First-principles data

Cs4GaVP4 (space group I222)
functional: SevenNet-0 (machine-learned potential)
bulk modulus K: 19 GPa

SnSSe, 2D sheet
functional: MS2
hole eff. mass (directional harmonic avg.): 0.391 m_0

indium gallium aluminum phosphide InGaAlP3 (space group Imm2)
functional: revPBE
me*: 0.12 m_0

Cu4PdNiSn2 (space group Pmm2), -3% biaxial strain in the (001) plane
functional: MACE-MPA-0 (machine-learned potential)
mean atomic volume: 14.1 Å³ per atom

SiSn (space group P-3m1)
functional: MS2
mean atomic volume: 26.3 Å³ per atom

tin oxide Sn2O (space group I41/amd)
functional: DFT (PBEsol)
density: 7.321 g/cm^3
mean nearest-neighbour (NN) spacing: 2.387 Å
unit-cell parameter a: 5.091 Å
lattice parameter c: 8.870 Å
average of the 6 shortest interatomic distances from the O site: 2.496 Å

4H-silicon carbide, biaxially strained by +1.5% in the (0001) plane
functional: RPBE
remark: without LO-TO splitting
highest-frequency Γ mode without LO–TO splitting: 891 1/cm
observed: unstrained SiC (3C (zinc blende), F-43m): highest zone-centre phonon = 797.5 cm⁻¹ (292 K, FTIR reflectance)

Ga2TeSe, 2D sheet
functional: HSE06 hybrid DFT
remark: doubtful
ionization energy: 5.66 eV

zinc-blende AlAs (space group F-43m), -4.5% biaxial strain in the (110) plane, other dimensions held
functional: DFT (PBEsol)
calculated energy gap: 0.76 eV
observed: unstrained AlAs (F-43m): band gap = 2.16 eV (approximate)

Ag2CuSn (space group Pmn21)
functional: r2SCAN meta-GGA
density of states within about 0.2 eV of the Fermi energy: 0.262 states/eV per atom

Hg2Li3SbO6 (space group C2/m)
functional: AM05
me*: 0.28 m_0

W3GeV5 (space group Fmm2)
functional: DFT (PBE)
density: 11.21 g/cm^3
mean nearest-neighbour (NN) spacing: 2.631 Å
unit-cell parameter a: 4.370 Å
b-axis length: 13.13 Å
lattice parameter c: 9.073 Å
average of the 10 shortest interatomic distances from the V site: 2.729 Å